First-principles data

Ga5La3O12 (Ia-3d, #230)
functional: r²SCAN
volume: 13 Å3/atom

B1 LaS
functional: r²SCAN
net magnetic moment μ: 0.0 μ_B/atom

Ag4Al2CuF12 (P-1, #2)
functional: HSE
computed energy band gap: 3.5 eV

Mg25S23Te2 (Immm, #71)
functional: r²SCAN
enthalpy of formation: -1.6 eV/atom

rock-salt SeSn (Fm-3m, #225)
functional: GGA-PBEsol
volume: 26 Å3/atom
experimental value: volume = 27.27 Å³/atom (diffraction)

Al3MnScZr (R3m, #160)
functional: r²SCAN
crystallographic density Dx: 4.27 g/cc
energy above the convex hull of competing phases: 13 meV per atom
cohesive energy (E_coh): 4.46 eV/atom
total DOS at the Fermi energy: 0.41 per eV per atom

Ag14Br18ILi3 (P31m, #157)
functional: r2SCAN+D4
net magnetic moment μ: 0.0 μ_B/atom

BaMnO3 (Pm-3m), ion: H, by: interstitial, directions: 3
functional: HSE06 (on a learned potential's structures, which DFT didn't relax again where its forces were small, with any size correction from that potential's own relaxations, and in HSE06's lattice)
remark: here with no correction for the supercell's size
HSE06-calculated migration energy Em for 3D diffusion of H_i: 0.75 eV

F10Sr3Zr (Cmcm, #63)
functional: HSE
computed minimum direct band gap: 8.22 eV
computed Eg^SOC: 8.22 eV

Ga9Na7S16 (P1, #1)
functional: r2SCAN+rVV10
volume: 21 Å3/atom

AuIn3NaPb (P4/nmm, #129)
functional: r²SCAN
K0: 36 GPa

ScNiB3 (P3m1)
functional: r²SCAN
volume: 9 Å3/atom

AlNb (Cmmm, #65)
functional: RPA on RPBE's orbitals, for r2SCAN's lowest face
surface energy γ (RPA): 2.02 J m⁻²

HfGeSi (Cmcm)
functional: r²SCAN
volume: 17 Å3/atom

ClF3Sn (I41/a, #88)
functional: r²SCAN
net magnetic moment μ: 0.0 μ_B/atom

Hg7Mg8Ti (I4/mmm, #139)
functional: r²SCAN
maximum local moment m_max: 1.37 μB
magnetization: 0.00 T
Fermi-level spin polarization magnitude: 0.00 %
E(lowest non-FM order) − E(FM): -28 meV per magnetic atom

B2CdIr5MgNi (P2/m, #10), (10-2) surface plane, NM calculation
functional: r²SCAN
surface energy per unit area: 2.1 J m⁻²

Mg2Al2GeTe3 (P21)
functional: HSE
volume: 30 Å3/atom

ZrGe8Si3Se24 (C2)
functional: r2SCAN+rVV10
enthalpy of formation: -0.4 eV/atom

Cr2F12Mg3 (P21/c, #14), (10-1) surface plane
functional: r²SCAN
E_ads of CO (this calculation's functional): -0.91 eV
bond length of adsorbed CO: 1.119 Å

BaLaN3Ti (C2/c, #15)
functional: r²SCAN
crystallographic density Dx: 5.76 g/cc
energy above the convex hull of competing phases: -47 meV per atom
cohesive energy (E_coh): 5.74 eV/atom

Cu3La3P4 (C2/m, #12), NM calculation
functional: r²SCAN
volume: 21 Å3/atom

GaLiO2 (Pnma, #62)
functional: DD-RSH-CAM with spin-orbit coupling
computed DD-RSH-CAM Eg(min. direct) − Eg(fundamental): 0.00 eV

BPO4NH3 (P3)
functional: r2SCAN+D4
computed energy band gap: 6.8 eV

K2NaSrCaY3Mn4O16 (P1)
functional: r²SCAN
dominant facet family's share of the equilibrium crystal shape (ECS) area: 66 %

AlBCo (Cmcm, #63)
functional: r²SCAN
crystallographic density Dx: 5.33 g/cc
energy above the convex hull of competing phases: 188 meV per atom
cohesive energy (E_coh): 4.99 eV/atom
total DOS at the Fermi energy: 0.35 per eV per atom

zinc-blende BeTe, hydrogen interstitial
functional: r2SCAN+rVV10, against HSE06's band edges
ionisation energy of the defect's deepest level with respect to the closer band edge: 0.86 eV
EC − ED: 1.81 eV
acceptor ionisation energy (EA − EV): 0.86 eV
formation energy of H_i⁺ at the VBM: 1.56 eV

CH3NH3TlGe2Cl6 (P1)
functional: r2SCAN+rVV10
volume: 19 Å3/atom

Ca3CdO8 (P2, #3)
functional: r²SCAN
K0: 106 GPa

Pt4Br7F9 (P2)
functional: rev-vdW-DF2
volume: 20 Å3/atom

Al6GeOs4Zn (P2, #3)
functional: r²SCAN
K0: 206 GPa

BCPSi (R3m, #160), (01-12) surface plane
functional: r2SCAN+rVV10
remark: may be polar
surface energy per unit area: 2.4 J m⁻²